Simulation summary

We ran DFT-PBEsol on SiTi (I-4m2, No. 119) and found that its formation energy from the elements is -0.35 eV per atom. As measured, SiTi (Pnma) has a formation enthalpy of -39.2 kcal/mol (298 K). When K6NbPSe8 (R3) is calculated with PET-MAD-S 1.6 (machine-learned potential), the cell volume per atom is 31.9 Å^3/atom. We ran DFT-PBEsol on NbW3 (Fm-3m, No. 225) and found that its DOS near EF (about ±0.2 eV) is 0.407 states/eV per atom, its mean Fermi velocity ⟨vF⟩ is 7.849 10⁵ m/s, its Voigt–Reuss–Hill shear modulus is 130.3 GPa, its VRH Young's modulus is 339.9 GPa, its elastic stiffness c11 is 493.5 GPa and its elastic stiffness c12 is 187.6 GPa. When ordered In1.5Ga0.5O3 (R3, No. 146) is calculated with DFT-PBEsol (remark: doubtful), the harmonic average of the effective mass of holes over crystal directions is 1.678 m0. We ran DFT-PBEsol on vacancy-ordered double perovskite cesium hexachlorotellurate (biaxial ε∥ = +2%, (001) plane) (remark: doubtful) and found that its harmonic average of the effective mass of holes over crystal directions is 2.272 m0. When FeCoPdCu (Pmmm) is calculated with DFT-PBE, the DOS near EF (about ±0.2 eV) is 0.799 states/eV per atom, the mean Fermi velocity ⟨vF⟩ is 2.878 10⁵ m/s, the spin polarisation near the Fermi level is -60.72 % and the largest atomic spin magnetic moment is 2.947 μB. We ran GW (G₀W₀@PBE) on TiPBr (P3m1) (-1% biaxial strain in the (0001) plane) and found that its computed minimum direct band gap is 1.805 eV. We ran PBE+D3(BJ) on Mg2BiBr (R3m, No. 160) and found that its density ρ is 4.324 g cm⁻³, its mean nearest-neighbor separation is 2.782 Å, its lattice parameter a is 4.797 Å, its c is 19.51 Å and its Bi-site bond length averaged over the 4 nearest neighbours is 2.765 Å. We ran revPBE on β-Si3N4 (P63/m) and found that its computed band gap is 4.10 eV. When Si3N4 (amorphous) is measured, the band gap is 5.0 eV (stoichiometric). We ran DFT-r2SCAN on 3C-germanium carbide (uniaxial strain ε = +1.2% along [111]) and found that its lowest q = 0 optical phonon frequency ν_opt (minus sign if imaginary) is 655.3 cm-1, its mean electronic dielectric constant ε∞ is 7.614, its isotropically averaged refractive index n(λ → ∞) is 2.759 and its optical birefringence (extraordinary minus ordinary) is 0.036. We ran GW (G₀W₀@PBE) on GaAl2Sb3 (Imm2, No. 44) and found that its computed band gap is 1.36 eV. When Ni6SbSe2 (I4mm, No. 107) is calculated with optB88-vdW, the cell volume per atom is 14.4 Å^3/atom. When hexagonal diamond silicon is calculated with GFN1-xTB (tight binding), the Voigt–Reuss–Hill shear modulus is 44.64 GPa, the VRH Young's modulus is 113.5 GPa, the elastic stiffness c11 is 150.3 GPa, the elastic stiffness c12 is 53.74 GPa, the elastic stiffness c13 is 41.78 GPa and the elastic stiffness c33 is 170.9 GPa. When Si (Fd-3m) is measured, the shear modulus is 68.9 GPa and the Young's modulus is 165 GPa (bulk). We ran DFT-PBEsol on ordered Ga0.5Al0.5As (P3m1, No. 156) and found that its cell volume per atom is 22.8 Å^3/atom. When TiWAl2 (I4/mmm, No. 139) is calculated with EAM (force field), the Voigt–Reuss–Hill shear modulus is 24.45 GPa, the VRH Young's modulus is 68.44 GPa, the elastic stiffness c11 is 139.6 GPa, the elastic stiffness c12 is 130.8 GPa, the elastic stiffness c13 is 92.36 GPa and the elastic stiffness c33 is 128.9 GPa. When In6Se5S (Cm, No. 8) is calculated with r2SCAN+D4 (remark: doubtful: it includes the strain energy of another functional's geometry), the formation energy from the elements is -0.68 eV per atom. When Ba2YInSe5 (Cmc2_1, No. 36) (biaxial ε∥ = -1%, (001) plane) is calculated with DFT-PBEsol, the computed minimum direct band gap is 1.090 eV. Measurements on unstrained Ba2YInSe5 (Cmc21) find a band gap of 2.31 eV (powder, diffuse reflectance). When TaSiC2 (P3m1, No. 156) (ordered P3m1 structure with 38% unlike-atom pairs) is calculated with PET-OMat-S (machine-learned potential), the formation energy from the elements is 0.04 eV per atom. We ran DFT (LDA) on SnO (P4/nmm) (on the lattice of PbO) and found that its elastic stiffness c33 is 15.16 GPa, its elastic stiffness c44 is 13.62 GPa and its ν_VRH is 0.143. We ran MACE-MPA-0 (machine-learned potential) on CuIn2Sn2 (C2/c, No. 15) and found that its formation energy from the elements is 0.01 eV per atom. We ran DFT-PBEsol on NbZrTi2Si4 (Pmmm) and found that its longest Nb bond length in the first coordination shell is 2.992 Å. We ran DFT-r2SCAN on AgInPBr (I2_12_12_1, No. 24) (under 2 GPa pressure) and found that its computed minimum direct band gap is 0.957 eV. When HfVN2 (P-6m2, No. 187) (biaxial ε∥ = -1.2%, (0001) plane) is calculated with DFT-PBEsol, the lattice parameter a is 2.898 Å, the c is 5.327 Å, the density ρ is 11.03 g cm⁻³, the mean nearest-neighbor separation is 2.108 Å, the shortest Hf nearest-neighbour distance is 2.205 Å and the longest Hf bond length in the first coordination shell is 2.205 Å. We ran GFN1-xTB (tight binding) on zincblende silicon carbide (biaxial ε∥ = +0.5%, (001) plane) and found that its cell volume per atom is 11.3 Å^3/atom. When unstrained SiC (F-43m) is measured, the volume is 10.35 Å³/atom (diffraction). We ran DFT-PBE on MnVCS (P3m1) (+1.2% biaxial strain in the (0001) plane) and found that its magnetic moment per atom is 0.48 μB per atom. We ran PBE+D3(BJ) on Sb2S3 (C2/m) and found that its harmonic average of the effective mass of holes over crystal directions is 0.470 m0. We ran DFT-PBE on NiAs-type magnesium selenide and found that its E − EZB is -4.75 meV per atom. We ran DFT (LDA) on a free-standing 2D crystal of Sc2Ge2Se5 (isotropic in-plane strain of +2%) (remark: doubtful) and found that its harmonic average of the effective mass of holes over crystal directions is 0.433 m0. We ran rVV10 on GeSb2S2Te2 (R3m, No. 160) and found that its formation energy from the elements is -0.20 eV per atom. When Pt2PdNiSi4 (Pm, No. 6) is calculated with PET-OMat-S (machine-learned potential), the bulk modulus B0 is 162 GPa. We ran r2SCAN+D3(BJ) on KLiSe (P4/nmm, No. 129) (uniaxial strain ε = -0.8% along [100]) and found that its lowest q = 0 optical phonon frequency ν_opt (minus sign if imaginary) is 93.79 cm-1, its mean electronic dielectric constant ε∞ is 3.731 and its isotropically averaged refractive index n(λ → ∞) is 1.932. We ran DFT-PBE on defect stannite zinc indium selenide (I-42m, No. 121) (remark: doubtful: it includes the strain energy of another functional's geometry) and found that its relative energy vs. the Aem2 polymorph is -9.140 meV per atom.